Computed values

[r2SCAN] fluorite-type NiSi2: volume = 13.0 Å³ per atom; vs experiment: volume = 13.17 Å³/atom (diffraction)
[PBE] Co2SiGe in Pmc21: formation energy = -0.34 eV per atom
[HSE06@PBE] ordered Cd0.25Zn0.75O in P3m1, (0001) in-plane biaxial strain of +0.75%: computed smallest direct gap = 1.738 eV; vs experiment: Cd0.25Zn0.75O (alloy, P63mc): band gap = 2.46 eV (film, near-band-edge luminescence)
[PBE] SnTi2SrO6 in R32 (remark: doubtful): electron effective mass = 0.69 electron masses
[PBEsol] ordered Ga0.5Al1.5O3 in Cm, [100]–[010] shear strain: +3.6%: electron effective mass = 0.36 electron masses
[HSE03] GeTe, 2D form, in-plane strain: +1%, biaxial: computed smallest direct gap = 0.969 eV
[PBE] ordered In0.5Ga0.25Al0.25As in Pmm2: elastic Debye temperature = 277.8 K
[PBE] TiTaC2 in P4/mmm: volume = 10.6 Å³ per atom
[PET-OMat-S (machine-learned potential)] TaNbCN in R3m, +2% biaxial strain in the (10-10) plane: energy relative to the unstrained cell = 13.98 meV/atom, mean in-plane stress, positive in tension = 9.698 GPa
[PBEsol] MnCrPSb in P3m1: magnetic moment = 1.11 μB per atom
[PBE+U] WGdO4Cl in C2/m: formation energy = -2.74 eV per atom
[HSE03] SnGeSi4 in P3m1: computed smallest direct gap = 0.751 eV
[SevenNet-l3i5 (machine-learned potential)] ordered In0.5Ga0.25Al0.25Sb in Pmm2: formation energy = -0.13 eV per atom
[HSE06] YScAl2O6 in P-3m1: computed band gap = 5.48 eV
[rev-vdW-DF2] SnSb2Te4 in R-3m (remark: doubtful: the gap is so narrow that the bands may be crossed or inverted): computed smallest direct gap = 0.084 eV
[SevenNet-l3i5 (machine-learned potential)] CrHf2N3 in P-3m1: volume = 10.6 Å³ per atom
[PBEsol] AlGaMgO4 in Imma, (001) in-plane biaxial strain of +3%: lattice constant a = 5.954 Å, lattice constant b = 6.034 Å, lattice constant c = 7.956 Å, density = 4.300 g/cm³, mean distance to the nearest neighbour = 1.943 Å, shortest distance from Al to its first shell of neighbours = 1.902 Å
[LDA] CsCl-type CoSi in Pm-3m: volume = 10.1 Å³ per atom
[HSE06] ordered Sc0.5Ga0.5N in R-3m, (0001) in-plane biaxial strain of -0.5%: computed band gap = 2.65 eV
[PBEsol] SiC in R-3m: computed smallest direct gap = 1.697 eV; vs experiment: SiC (cubic, F-43m): smallest direct gap = 6.0 eV (300 K)
[PBEsol] Pb2Mg2Ba in P4/nmm, biaxially strained by +1.5% in the (001) plane, cell otherwise fixed (remark: doubtful): density of states within about 0.2 eV of the Fermi level = 0.273 states/eV per atom
[PBEsol] CdCrTe2 in R3m: density of states within about 0.2 eV of the Fermi level = 0.529 states/eV per atom, mean Fermi velocity = 3.324 10⁵ m/s, spin polarisation near the Fermi level = 100 %, largest spin moment on one atom = 3.603 μB
[PBEsol] InPGe in P63/mmc (remark: doubtful): density of states within about 0.2 eV of the Fermi level = 0.429 states/eV per atom
[PBE] NiPtZr2Si4 in Pm, (001) in-plane biaxial strain of +1%: longest distance from Ni to its first shell of neighbours = 2.807 Å, strain normal to the (001) plane = -1.045 %